DFT results

Formula & Symmetry & Case & Method & Remark & Result & lab value \\
\hline
HfRh2Zn & No. 71 & - & WC & - & calculated bandgap energy 0.0 eV & - \\
double perovskite Ba2MgWO6 & - & - & DFT-PBEsol & - & bulk elastic modulus 136 GPa & bulk modulus = 137 GPa (powder, high-pressure equation of state) \\
LuPd & No. 63 & - & DFT-HSE06 & without LO-TO splitting & ω_max(Γ) 144 cm⁻¹ & - \\
PbSnSSe & No. 160 & - & DFT-HSE06 & - & calculated smallest valence-to-conduction band gap at the same k-point 0.415 eV & - \\
Ba3As2O8 & R-3m & on the lattice of Ba3Ta2O8 & DFT-r2SCAN & without LO-TO splitting & ω_max(Γ) 820 cm⁻¹ & - \\
IrCu2Ga & No. 123 & - & DFT-PBEsol & - & calculated bandgap energy 0.0 eV & - \\
In2GaAl2Sb5 & Imm2 & - & DFT-PBEsol & - & harmonic mean of the directional hole effective masses 0.064 mₑ; isotropic shear modulus μ (Hill approximation) 25.76 GPa; aggregate Young's modulus Y (VRH) 65.69 GPa; Poisson's ratio (Voigt–Reuss–Hill average) 0.275; HV (empirical estimate) 3.890 GPa & - \\
Hf2PdSi2 & No. 71 & - & DFT-r2SCAN & - & mean atomic volume 16 Å^3/atom & - \\
Ba2CaB2O6 & No. 166 & - & DFT-PBEsol & doubtful: the cell is unstable against strain in DFT & isotropic shear modulus μ (Hill approximation) 23.99 GPa; aggregate Young's modulus Y (VRH) 65.98 GPa; c11 180.6 GPa; c12 109.7 GPa; c13 56.78 GPa; c33 83.96 GPa & - \\
LaSc2LuO6 & No. 156 & - & DFT-PBEsol & - & me* 1.13 mₑ & - \\
ScAl4Sb5 & No. 82 & - & DFT (LDA) & - & formation energy per atom -0.2 eV/atom & - \\
Mg5SSe4 & I4/mmm & - & DFT-r2SCAN & - & calculated bandgap energy 2.6 eV & - \\